W2Co3Ni3 (R32) by r²SCAN -> lattice constant a 6.701 Å, lattice parameter c 7.187 Å, theoretical density 12.85 g/cm^3, mean NN distance 2.346 Å, shortest center-to-vertex distance in the Co coordination polyhedron 2.295 Å, largest Co–ligand distance in the first coordination shell 2.538 Å
C3H12BN (R3m), at 3 GPa by DD-RSH-CAM -> calculated E_g^dir 10.49 eV
NbW4Mo5 (P4/mmm) by MACE-MPA-0 (machine-learned potential) -> C44 104.9 GPa, Poisson's ratio (Hill) 0.325, longitudinal wave velocity of the polycrystalline aggregate 6.069 km/s, S-wave velocity of the polycrystalline material 3.087 km/s, Debye characteristic temperature from elastic data 408.2 K
TiVWCo9 (R3m, No. 160), -3.6% equibiaxial strain in (11-20) by GGA-PBEsol -> density of states within about 0.4 eV of the Fermi energy 1.077 states/eV per atom, E_strain 49.36 meV/atom, avg. in-plane stress (+ = tension) -20.53 GPa
RbPbRhF6 (F-43m, No. 216) by GGA-PBEsol -> enthalpy of formation -2.11 eV per atom
Zr2Pd2InBi (I-42d, No. 122) by r²SCAN -> Debye characteristic temperature from elastic data 286.9 K
ErAgSi (P-62m, No. 189) by GGA-PBEsol -> theoretical density 8.735 g/cm^3, mean NN distance 2.746 Å, lattice constant a 6.915 Å, lattice parameter c 4.176 Å, mean bond length between the Si site and its 9 nearest neighbours 2.820 Å
WMn2Ge (P4/mmm), +0.75% biaxial strain in the (001) plane by SevenNet-0 (machine-learned potential) (remark: doubtful: it relaxed to a cell whose proportions differ from the given one's by over 8%) -> atomic volume 13.3 Å3/atom
SrP (Fm-3m) by GGA-PBEsol -> atomic volume 28.6 Å3/atom; vs experimental value: SrP (P-62m): volume 28.14 Å³/atom (diffraction)
Pd6AlPb (Amm2) by HSE06 -> density of states within about 0.4 eV of the Fermi energy 0.453 states/eV per atom
ZrTl2Ga (I4/mmm, No. 139) by HSE06 -> enthalpy of formation -0.10 eV per atom
Ga2AlBN4 (P-6m2) by GGA-PBEsol -> hole effective mass m_h* harmonically averaged over directions 0.479 mₑ
MgIn2HfO6 (R-3, No. 148), -1% uniaxial strain parallel to [1-100] by r²SCAN (remark: doubtful) -> hole effective mass m_h* harmonically averaged over directions 1.639 mₑ
ScBi3Sb2Te9 (P3m1) by rev-vdW-DF2 -> enthalpy of formation -0.35 eV per atom
Nb3Ir3Ge2Si (P-62m) by r²SCAN -> lattice constant a 6.467 Å, lattice parameter c 3.811 Å, theoretical density 12.38 g/cm^3, mean NN distance 2.539 Å
TaNbN (Cm, No. 8), +0.75% equibiaxial strain in (001) by r²SCAN -> density of states within about 0.2 eV of the Fermi energy 0.343 states/eV per atom, avg. in-plane stress (+ = tension) 3.589 GPa
MgHf2B6 (P6/mmm) by PET-OMat-S (machine-learned potential) -> atomic volume 9.9 Å3/atom
Co9ZnGa2 (P4/mmm), at 8 GPa by r²SCAN -> density of states within about 0.4 eV of the Fermi energy 0.925 states/eV per atom, spin polarization ratio near the Fermi energy -74.07 %, maximum local spin moment 1.739 Bohr magnetons
K2Sb2SSe3 (P1, No. 1), 4 GPa by HSE06 -> calculated band gap E_g 1.51 eV
La3Si2 (P4/mbm, No. 127) by PET-OMat-S (machine-learned potential) -> enthalpy of formation -0.63 eV per atom
simple hexagonal Si, starting from the Cmcm structure by HSE06 -> atomic volume 14.7 Å3/atom; vs experimental value: Si (Fd-3m): volume 20.02 Å³/atom (diffraction)
post-perovskite MgGeO3, +2% equibiaxial strain in (100) by HSE06 -> threshold energy for strong absorption (10 per micrometer) 5.821 eV, optical reflectivity at a wavelength of 589 nm 9.003 %, optical constant n at 589 nm 1.857, extinction coefficient k at 589 nm 0.000, optical constant n at 193 nm 2.075, extinction coefficient k at 193 nm 0.222; vs experimental value: unstrained MgGeO3 (phase not stated): refractive index 1.741 (at 589 nm, least principal value)
Ca2MgWO6 (P21/c) by SevenNet-l3i5 (machine-learned potential) -> atomic volume 12.1 Å3/atom; vs experimental value: volume 11.60 Å³/atom (293 K, diffraction)
MoWCoNi2Si4 (C2) by r²SCAN -> density of states within about 0.4 eV of the Fermi energy 0.454 states/eV per atom